Computed values

| Crystal | Symmetry | Functional | Remark | Result | observed |
|---|---|---|---|---|---|
| trigonal Zn2InAsSe2 | P3m1 | r²SCAN+rVV10 | - | density ρ 5.41 g/cm3; signed distance to the hull of all other phases (positive above) 44 meV atom⁻¹; cohesive energy 3.04 eV per atom | - |
| NaZnBi | P4/nmm | HSE06 | - | computed bandgap energy 0.00 eV | - |
| tetragonal LuMnCoB2 | I-4m2 | r2SCAN | the magnetic order is undecided | largest atomic magnetic moment 2.42 μB; J_s 0.00 T; absolute value of the spin polarization at E_F 0.0 %; energy of the lowest non-ferromagnetic order relative to the ferromagnetic state -3 meV per magnetic atom | - |
| RbBO2 | Fd-3m | r2SCAN | - | electronic dielectric constant 3.19; lowest optic-mode frequency ω_opt,min 172 cm^-1; highest zone-centre phonon wavenumber with the longitudinal-optical (LO) correction 994 cm^-1; negative-permittivity bandwidth in the 770–1250 cm⁻¹ range 122 cm^-1 | - |
| trigonal Cs2TeBr6 | P-3m1 | r2SCAN | - | ε_∞ (r2SCAN) 3.98 | - |
| AlPO4 | I-43d | r²SCAN+rVV10 | without LO-TO splitting | highest Γ-point phonon frequency 1250 cm^-1 | - |
| cubic Ag4O | P-43m | r2SCAN | - | density ρ 8.70 g/cm3; signed distance to the hull of all other phases (positive above) 52 meV atom⁻¹; cohesive energy 2.91 eV per atom; D(E_F) 0.05 per eV per atom | - |
| monoclinic Sr2SiS4 | P21 | DD-r²SCANH with spin-orbit coupling | - | computed bandgap energy 4.94 eV | Sr2SiS4 (monoclinic P21/m): band gap 4.35 eV (powder, diffuse reflectance) |
| hexagonal Sr2Mn2CuAs3 | P63/mmc | r2SCAN | - | magnetic moment per atom 0.00 μ_B/atom | - |
| tetragonal Pt5TlSb | P4/mmm | PBEsol with the coupling to phonons | - | Sommerfeld constant γ 3.47 mJ/(mol K²) | - |
| cubic In2WN4 | Fd-3m | r2SCAN | - | formation energy from the elements -0.17 eV per atom | - |
| cubic LiRhPtGe | F-43m | r2SCAN | - | cell volume per atom 13.1 A^3/atom | - |
| hexagonal Mg2Zn3Al | P63/mmc | r2SCAN | - | formation energy from the elements -0.12 eV per atom | - |
| hexagonal Ru2B3 | P63/mmc | r2SCAN | - | electrical resistivity due to phonon scattering at 300 K along the least resistive direction 4.31 micro-ohm cm; ratio of the resistivity along the least conductive direction to that along the most conductive 1.94; Ziman resistivity ρ_e-ph at T = 77 K (r²SCAN) 0.35 micro-ohm cm; phonon-limited temperature coefficient of resistivity α (r2SCAN, 300 K) 0.466 % per K; electron transport lifetime τ_tr at 300 K (Drude model, r2SCAN) 39.6 fs; unscreened plasma frequency ω_p from the r²SCAN functional 4.90 eV | - |
| rhombohedral LiYS2 | R-3m | HSE06 | - | computed bandgap energy 2.89 eV | - |
| alpha-ZnAl2S4 | - | r2SCAN | - | cell volume per atom 17.9 A^3/atom | volume 17.88 Å³/atom (diffraction) |
| triclinic CsGaSeBr2 | P-1 | r2SCAN | - | magnetic moment per atom 0.00 μ_B/atom | - |
| KB5C | Pm | r2SCAN | without LO-TO splitting | highest Γ-point phonon frequency 1255 cm^-1 | - |
| tetragonal Na2MgSnTe4 | I-42m | r²SCAN+rVV10 | - | formation energy from the elements -0.76 eV per atom | - |
| orthorhombic Li2SiS3 | Cmc21 | r²SCAN+rVV10 | - | total (electronic + ionic) dielectric constant 6.6 | - |
| rhombohedral LiZrS2 | R-3m | r²SCAN+rVV10, for the best-conducting or the mean polarisation | - | photon energy for an interband contribution of 1 to the imaginary permittivity (light polarized along the best-conducting direction or polarization-averaged) 2.56 eV; ħω_p of the lowest plasmon (most conductive polarisation or polarisation average) 1.86 eV | - |
| Ba5HgGe2 | I4/mcm | r2SCAN | - | density ρ 5.29 g/cm3; cohesive energy 2.86 eV per atom | - |
| tetragonal SrAl2S4 | I422 | HSE06 | - | computed bandgap energy 4.94 eV | - |
| trigonal KSnS | P-3m1 | r²SCAN+rVV10 | - | magnetic moment per atom 0.00 μ_B/atom | - |
| TeO2 | P3121 | G0W0 with spin-orbit coupling | - | computed bandgap energy 4.11 eV | TeO2 (amorphous): optical gap 3.79 eV (UV optical absorption) |
| cubic PtBiSb | P213 | r2SCAN | - | solar absorptance of a flat surface 40 %; plasmonic figure of merit −ε′/ε″ at 633 nm 0.00; reflectance R at λ = 633 nm 61 %; visible light transmittance of a film 10 nm thick 12 %; polarised reflectance contrast ΔR at 633 nm 0 points | - |
| rock-salt ZnO | Fm-3m | r²SCAN, Reuss's bound at 300 K | - | B_R (300 K, r2SCAN) 181.6 GPa | bulk modulus 202.5 GPa (powder, 300 K, high-pressure X-ray diffraction) |
| CsCl-type YbAg | - | r²SCAN+rVV10 | - | density ρ 10.10 g/cm3; signed distance to the hull of all other phases (positive above) -42 meV atom⁻¹; cohesive energy 3.05 eV per atom; D(E_F) 1.02 per eV per atom | density 9.36 g/cm³ (high-temperature form, CsCl type, X-ray density, X-ray diffraction) |
| monoclinic RbHf2SbS3 | Pm | PBE | - | cell volume per atom 29.2 A^3/atom | - |
| cubic LiCl | Pm-3n | r2SCAN | - | inverse absorption coefficient α⁻¹ at 30.4 nm from time-dependent density functional theory 519.8 nm; inverse absorption coefficient α⁻¹ at 58.4 nm from time-dependent density functional theory 23.5 nm; R(30.4 nm) from TDDFT 0.11 %; R(58.4 nm) from TDDFT 2.5 %; ratio of the absorption depth at 30.4 nm to that at 58.4 nm 22.1 | - |
| B2 TlCl | - | r²SCAN+rVV10 | - | frequency of the softest optical mode at the Brillouin-zone center 61 cm^-1; highest zone-centre phonon wavenumber with the longitudinal-optical (LO) correction 169 cm^-1; mean polar phonon frequency 61 cm^-1 | - |
| Lu2ScRhC4 | Immm | r2SCAN | - | density ρ 9.09 g/cm3; signed distance to the hull of all other phases (positive above) 39 meV atom⁻¹; cohesive energy 6.62 eV per atom; D(E_F) 0.29 per eV per atom | - |